Task: estimate the r²SCANh result for 4M-FSeY.
Answer: calculated E<sub>g</sub>^dir 3.17 eV, calculated density 4.82 g/cc and decomposition energy (negative if stable) 12 meV/atom

Task: estimate the r2SCAN result for AlBe<sub>4</sub>C<sub>2</sub>N [#164].
Answer: calculated E<sub>g</sub>^dir 2.37 eV

Task: estimate the r²SCAN+rVV10 result for CuO<sub>4</sub>Y<sub>2</sub> [#139].
Answer: calculated E<sub>g</sub>^dir 1.04 eV

Task: estimate the HSE06 result for AcGa<sub>2</sub>LaO<sub>6</sub> [#155].
Answer: calculated E<sub>g</sub>^dir 5.26 eV

Task: estimate the PBE result for CsP<sub>2</sub>S<sub>6</sub>Sb [#4].
Answer: calculated E<sub>g</sub>^dir 2.27 eV

Q: What does PBE give for CaO<sub>6</sub>Ta<sub>2</sub> [#14]?
A: The calculated E<sub>g</sub>^dir is 2.97 eV.

Task: estimate the r²SCANh result for MgO<sub>3</sub>Pb [#148].
Answer: calculated E<sub>g</sub>^dir 2.60 eV, calculated density 7.71 g/cc and decomposition energy (negative if stable) 20 meV/atom

Q: What does HSE06 give for Ba<sub>3</sub>O<sub>8</sub>TaV [#147]?
A: The calculated E<sub>g</sub>^dir is 5.22 eV.

Q: What does HSE06 give for Pb2OsBr6 [P21/c]?
A: The calculated E<sub>g</sub>^dir is 2.04 eV.

Measurements on ClNa (Fm-3m) find a band gap of 9.0 eV.
Q: What does HSE06 give for ClNa [#63]?
A: The calculated E<sub>g</sub>^dir is 6.02 eV.

Task: estimate the r2SCAN result for K2AgCuF6 [P21/c].
Answer: calculated E<sub>g</sub>^dir 0.45 eV

Task: estimate the r2SCAN result for NaCuSe [P63/mmc].
Answer: calculated E<sub>g</sub>^dir 0.47 eV

Q: What does r²SCAN+rVV10 give for BrEu<sub>2</sub>F<sub>2</sub>I [#51]?
A: The calculated E<sub>g</sub>^dir is 1.27 eV.

In the lab, HfO2 (phase not stated) shows a smallest direct gap of 5.9 eV.
Q: What does HSE06 give for cubic HfO2 [Fm-3m]?
A: The calculated E<sub>g</sub>^dir is 5.43 eV.

Experiment gives BLiO2 (P21/c) an optical gap of 7.56 eV (vacuum-UV transmission cutoff) and a density of 2.18 g/cm³.
Task: estimate the r²SCANh result for BLiO<sub>2</sub> [#4].
Answer: calculated E<sub>g</sub>^dir 6.94 eV, calculated density 2.22 g/cc and decomposition energy (negative if stable) 26 meV/atom

Task: estimate the HSE06 result for H<sub>2</sub>O<sub>3</sub>Si<sub>2</sub> [#199].
Answer: calculated E<sub>g</sub>^dir 8.29 eV

Task: estimate the PBE+U result for AsCrMnO<sub>6</sub> [#102].
Answer: calculated E<sub>g</sub>^dir 0.66 eV

Q: What does HSEsol give for Cs<sub>2</sub>Cu<sub>2</sub>S<sub>4</sub>Sn [#21]?
A: The calculated E<sub>g</sub>^dir is 1.94 eV, the calculated density is 4.79 g/cc and the decomposition energy (negative if stable) is 28 meV/atom.

Task: estimate the HSEsol result for InKS<sub>2</sub> [#140].
Answer: calculated E<sub>g</sub>^dir 3.27 eV, calculated density 3.66 g/cc and decomposition energy (negative if stable) 25 meV/atom

Q: What does r²SCAN+U give for Co3(C2O4)(SeO3)2 [C2/m]?
A: The calculated E<sub>g</sub>^dir is 2.87 eV.

Task: estimate the HSE06 result for TlScSe2 [R-3m].
Answer: calculated E<sub>g</sub>^dir 2.02 eV and calculated density 6.45 g/cc

Task: estimate the HSE06 result for Br<sub>5</sub>CsTl<sub>4</sub> [#123].
Answer: calculated E<sub>g</sub>^dir 2.97 eV

In the lab, Cl3GeRb (P21/m) shows an optical gap of 3.9 eV (powder, UV-visible absorption edge).
Task: estimate the HSE06 result for Cl<sub>3</sub>GeRb [#221].
Answer: calculated E<sub>g</sub>^dir 1.12 eV

Task: estimate the PBE0 result for Cs2TlAlH6 [Fm-3m].
Answer: calculated E<sub>g</sub>^dir 3.30 eV and calculated density 4.82 g/cc

Task: estimate the r²SCAN+U result for CrF<sub>5</sub>OZr [#1].
Answer: calculated E<sub>g</sub>^dir 3.07 eV

Q: What does HSE06 give for RbLiP2O6 [C2]?
A: The calculated E<sub>g</sub>^dir is 7.50 eV.

Q: What does HSE06 give for BeNaP [#198]?
A: The calculated E<sub>g</sub>^dir is 2.31 eV.

Q: What does r²SCANh give for Al<sub>2</sub>CuN<sub>4</sub>P [#111]?
A: The calculated E<sub>g</sub>^dir is 2.99 eV and the calculated density is 4.31 g/cc.

Q: What does HSE06 give for NaFe2S3 [P21/m]?
A: The calculated E<sub>g</sub>^dir is 2.53 eV.

Experiment gives ClTe2 (Pnma) a density of 5.08 g/cm³ (single crystal, X-ray).
Q: What does HSEsol give for ClTe<sub>2</sub> [#12]?
A: The calculated E<sub>g</sub>^dir is 1.42 eV, the calculated band-gap energy (incl. SOC) is 1.13 eV, the calculated density is 5.02 g/cc and the decomposition energy (negative if stable) is 39 meV/atom.

Task: estimate the r²SCAN+U result for CoF<sub>4</sub>Na [#1].
Answer: calculated E<sub>g</sub>^dir 1.51 eV

Task: estimate the HSEsol result for Rb2SiOS2 [C2/m].
Answer: calculated E<sub>g</sub>^dir 4.50 eV, calculated density 2.88 g/cc and decomposition energy (negative if stable) 44 meV/atom